When ordered In0.125Ga0.875Se0.625S0.375 (No. 156) (under 3 GPa) is calculated with GLLB-SC, the hole mass (harmonic mean over directions) is 0.334 m_e.
In the lab, TlGaTe2 (I4/mcm) shows a hole mass of 0.73 m_e (Hall effect analysis). We ran LDA on TlGaTe2 (Ama2) (remark: doubtful) and found that its hole mass (harmonic mean over directions) is 0.728 m_e.
When Lu2YAlO6 (No. 148) (lattice parameters set to La2YAlO6 values) is calculated with MS2, the hole mass (harmonic mean over directions) is 1.517 m_e.
When β-acetonitrile (C2H3N) (No. 36) is calculated with MN15-L (remark: doubtful), the hole mass (harmonic mean over directions) is 1.917 m_e.